First-principles data

In the lab, ZrTiO4 (orthorhombic, Pbcn) shows a density of 5.15 g/cm³ (theoretical density from unit cell). When zirconium titanate (ZrTiO4) (I4_1/a, #88) is calculated with r²SCAN, the mass density is 5.23 g/cc, the energy relative to competing phases is 13 meV per atom and the cohesive energy (E_coh) is 7.13 eV per atom.
Experiment gives AgF2 (Pbca) a band gap of 2.2 eV (alpha-AgF2, ceramic, spectroscopic ellipsometry) and a density of 5.942 g/cm³ (orthorhombic). When silver(II) fluoride (AgF2) (Pbca, #61) is calculated with HSE06, the calculated minimum direct energy gap is 2.74 eV and the mass density is 5.51 g/cc.
We ran r²SCAN on MgRh2Sn (Fm-3m, #225) and found that its magnetic moment is 0.00 μB/atom.
When Tl2MgF4 (I4/mmm) is calculated with G₀W₀@r2SCAN (with r2SCAN's spin-orbit coupling added), the calculated spin-orbit-corrected G0W0 minimum direct gap is 5.91 eV and the calculated energy difference between the lowest direct and fundamental quasiparticle gaps (G₀W₀ including spin–orbit coupling) is 0.00 eV.
We ran r²SCAN on K2CoCrS4 (C2) (remark: the magnetic order is undecided) and found that its magnetic moment is 0.00 μB/atom.
We ran HSE06 on Cs2PoF6 (Cmcm, #63) and found that its mean atomic volume is 20.3 Å^3/atom.
When Na2Be4SiP2 (I4/mmm) is calculated with HSE06, the calculated Eg is 0.65 eV.
We ran r2SCAN with independent particles and r2SCAN's gap, at long wavelengths on La2YMn3P3O3 (Pmmn) (gap: own, wavelength: 589, thickness: 500) and found that its independent-particle refractive index in the long-wavelength limit is 3.10 and its independent-particle birefringence Δn in the long-wavelength limit is 0.471.
When BaRhSb (P2_13, #198) is calculated with r²SCAN, the ΔHf is -0.91 eV per atom.
When Co3PtH (Pm-3m, #221) is calculated with PBEsol, the mean atomic volume is 9.7 Å^3/atom.
When NaTi2O4 (Cmcm, #63) is calculated with r²SCAN, the ΔHf is -3.02 eV per atom.
Experimentally, AsI3 (R-3) has a volume of 40.19 Å³/atom (diffraction). We ran rev-vdW-DF2 on arsenic triiodide (AsI3) (R-3, #148) and found that its mean atomic volume is 36.9 Å^3/atom.
We ran r2SCAN+rVV10 on K4MgH6 (R-3c, #167) and found that its mass density is 1.57 g/cc, its energy relative to competing phases is 28 meV per atom and its cohesive energy (E_coh) is 2.10 eV per atom.
When manganese bismuth telluride (Bi2MnTe4) (R-3m, #166) is calculated with r²SCAN, the magnetic moment is 0.00 μB/atom.
Experimentally, LaAl2Ge2 (P-3m1) has a volume of 22.43 Å³/atom (diffraction). When LaAl2Ge2 (P-3m1) is calculated with r²SCAN, the mean atomic volume is 22.5 Å^3/atom.
When BaNi2F6 (Fm-3m, #225) (start: r²SCAN) is calculated with spin-polarised G₀W₀@r2SCAN, the G0W0 quasiparticle energy of the lowest unoccupied d level measured from EC (r2SCAN start) is 0.00 eV.
Measurements on Tl4GeS4 (phase not stated) find a band gap of 2.1 eV. When Tl4GeS4 (Cc, #9) is calculated with DD-RSH-CAM with spin-orbit coupling, the calculated Eg is 2.30 eV.
We ran r2SCAN+U on AgNiCoF6 (Cccm) and found that its largest atomic magnetic moment is 3.09 μB, its net magnetization is 0.00 T and its energy gain of the FM state over the most stable alternative spin configuration is -142.1 meV per magnetic atom.
We ran PBEsol on LuCuTe2 (P3m1, #156) (compare: mixture) and found that its V_PBEsol is 26.28 Å^3/atom and its energy of formation ΔEf (GGA-PBEsol) is -0.789 eV per atom.
We ran r²SCAN on CeSc3(BO3)4 (R32) and found that its magnetic moment is 0.05 μB/atom.
When ScMoReOs (F-43m, #216) is calculated with r²SCAN, the magnetic moment is 0.00 μB/atom.
We ran r²SCAN on strontium dichromate (SrCr2O7) (Cmme, #67) (no spin) and found that its bulk modulus K is 23 GPa.
When Ba4Cd3O4S3 (P6_3mc, #186) (gap: HSE06) is calculated with the Bethe-Salpeter equation (on r2SCAN's bands), the BSE-calculated electron–hole binding energy of the lowest-lying spin-singlet exciton is 0.176 eV, the energy offset ΔE of the lowest optically bright exciton from the lowest singlet state is 0.000 meV, the energy of the first non-dark singlet exciton relative to the lowest singlet is 0.000 meV and the exciton singlet–triplet splitting is 23.2 meV.
When TlAg2PS4 (I-42m, #121) is calculated with r2SCAN+rVV10, the magnetic moment is 0.00 μB/atom.
We ran r²SCAN on Mn2RuBe (F-43m, #216) and found that its magnetic moment is 0.01 μB/atom.
We ran HSE06 on CdTl2SnPo4 (I-42m, #121) and found that its calculated minimum direct energy gap is 0.45 eV.
As measured, NaF (Fm-3m) has a volume of 12.44 Å³/atom (303 K, diffraction). We ran r²SCAN on sodium fluoride (NaF) (Cmcm, #63) and found that its mean atomic volume is 12.1 Å^3/atom.
As measured, HgIn2Te4 (I-42m) has a band gap of 0.9 eV (defect stannite, single crystal, 300 K, direct, E perpendicular to c, electroreflectance). We ran HSE06 on HgIn2Te4 (I-42m, #121) and found that its calculated Eg is 1.20 eV.
When BiCd2VO6 (Cmc21) is calculated with r²SCAN, the mean atomic volume is 14.0 Å^3/atom.
We ran vdW-DF3-opt2 on BiTeI (P3m1) and found that its mean atomic volume is 37.9 Å^3/atom.
We ran r²SCAN on LiCaSiB7 (Pmc2_1, #26) and found that its magnetic moment is 0.00 μB/atom.
We ran r2SCAN+U on Mn(OH)Cl (P6_3mc, #186) and found that its mass density is 3.22 g/cc and its energy relative to competing phases is -37 meV per atom.